DFT results

According to hybrid DFT (HSE06), Li3NbSe4 (Pna21) has a calculated least direct gap of 2.74 eV and a calculated band gap with spin-orbit coupling of 2.59 eV.
At the hybrid DFT (HSE06) level, Ba4As2Se (Cc) shows a calculated least direct gap of 1.79 eV and a calculated band gap with spin-orbit coupling of 1.71 eV.
According to hybrid DFT (HSE06), La2YMgO5Cl (P21/c) has a calculated least direct gap of 5.21 eV.
At the r²SCAN+rVV10 level, NaSr4GaAs2Te3 (P2/m) shows a calculated least direct gap of 1.28 eV.
At the DFT (PBEsol) level, Na3GaWN4 (Pnna) shows a calculated least direct gap of 1.91 eV.
According to DFT (r2SCAN), LiBa2LuH4O2 (P4/mmm) has a calculated least direct gap of 3.22 eV.
At the hybrid DFT (HSE06) level, SrCaTi2O6 (Pmn21) shows a calculated least direct gap of 3.87 eV and a density of 4.61 g/cm³.
According to hybrid DFT (HSE06), CdB4O7 (Pmn21) has a calculated least direct gap of 5.40 eV.
According to hybrid DFT (HSE06), Ba4La3H17 (R-3) has a calculated least direct gap of 3.53 eV and a calculated band gap with spin-orbit coupling of 3.53 eV.
According to HSE06+D3, Sb2S3 (P-3m1) has a calculated least direct gap of 0.72 eV, a calculated band gap with spin-orbit coupling of 0.62 eV, a density of 4.80 g/cm³ and an energy above competing phases of 93 meV/atom. Experiment gives Sb2S3 (Pnma) a smallest direct gap of 1.72 eV (single crystal, optical absorption). Experiment gives Sb2S3 (antimonite, Pnma) a band gap of 1.7 eV. Experiment gives Sb2S3 (stibnite, Pnma) a density of 4.6276 g/cm³ (298 K, X-ray diffraction).
At the r²SCAN+U+rVV10 level, Li2V4O11 (P-1) shows a calculated least direct gap of 2.67 eV.
According to hybrid DFT (HSE06), Ca3Pb4Se7 (R-3m) has a calculated least direct gap of 1.62 eV.
According to HSE06+D3, LuGeSe3 (R-3) has a calculated least direct gap of 2.09 eV, a calculated band gap with spin-orbit coupling of 1.90 eV, a density of 6.42 g/cm³ and an energy above competing phases of 13 meV/atom.
At the hybrid DFT (HSE06) level, pyrochlore Mn2In2O7 shows a calculated least direct gap of 3.13 eV.
At the HSEsol level, MgBe2F6 (C2) shows a calculated least direct gap of 9.75 eV, a density of 2.16 g/cm³ and an energy above competing phases of 53 meV/atom.
At the hybrid DFT (HSE06) level, dolomite-type SrSn(BO3)2 shows a calculated least direct gap of 6.37 eV.
At the hybrid DFT (HSE06) level, Ba3Hf2O7 (I4/mmm) shows a calculated least direct gap of 5.29 eV.
According to hybrid DFT (HSE06), Sr3SnI2 (Immm) has a calculated least direct gap of 0.53 eV and a calculated band gap with spin-orbit coupling of 0.34 eV.
According to hybrid DFT (HSE06), LaF3 (Pnma) has a calculated least direct gap of 9.75 eV. Experiment gives LaF3 (P-3c1) an optical gap of 10.1 eV (295 K, synchrotron VUV absorption edge).
According to DFT (r2SCAN), Sr3AlHfTaO9 (P3m1) has a calculated least direct gap of 4.13 eV.
According to hybrid DFT (HSE06), CrVO4-type VPO4 (Cmcm) has a calculated least direct gap of 3.20 eV.
According to hybrid DFT (HSE06), Bi3AsO6 (P-1) has a calculated least direct gap of 3.62 eV.
At the hybrid DFT (HSE06) level, Zn(OH)F (Pnma) shows a calculated least direct gap of 4.82 eV.
According to hybrid DFT (HSE06), Li2NH (Pnma) has a calculated least direct gap of 4.02 eV, a density of 1.44 g/cm³ and an energy above competing phases of 15 meV/atom. Experiment gives Li2NH (phase not stated) a density of 1.48 g/cm³.
According to HSE06+D3, Cd7(SH)S6Cl (P21/m) has a calculated least direct gap of 2.42 eV, a calculated band gap with spin-orbit coupling of 2.41 eV, a density of 4.58 g/cm³ and an energy above competing phases of 18 meV/atom.
At the hybrid DFT (HSE06) level, CsAuIn2S4 (P-3m1) shows a calculated least direct gap of 2.51 eV and a calculated band gap with spin-orbit coupling of 2.36 eV.
At the hybrid DFT (HSE06) level, GaN (Pm-3n) shows a calculated least direct gap of 2.80 eV, a calculated band gap with spin-orbit coupling of 2.79 eV, a density of 4.99 g/cm³ and an energy above competing phases of 147 meV/atom. In the lab, GaN (P63mc) shows a band gap of 3.34 eV and a density of 6.1 g/cm³ (298 K). In the lab, GaN (wurtzite, P63mc) shows a band gap of 3.42 eV (300 K).
At the hybrid DFT (HSE06) level, Hf3Pd3Sb4 (I-43d) shows a calculated least direct gap of 1.26 eV.
At the hybrid DFT (HSE06) level, BaSr3Te2Se2 (R-3m) shows a calculated least direct gap of 2.52 eV.
At the DFT (r2SCAN) level, Mg26Ti6O31 (Pm-3m) (ISPIN = 1) shows a calculated least direct gap of 0.50 eV.
According to hybrid DFT (HSE06), rock-salt LaP (Fm-3m) has a calculated least direct gap of 0.50 eV, a calculated band gap with spin-orbit coupling of 0.07 eV, a density of 5.09 g/cm³ and an energy above competing phases of -221 meV/atom. Experimentally, it has a density of 5.22 g/cm³.
At the DFT (r2SCAN) level, ScHf3N5 (P21/m) shows a calculated least direct gap of 1.33 eV.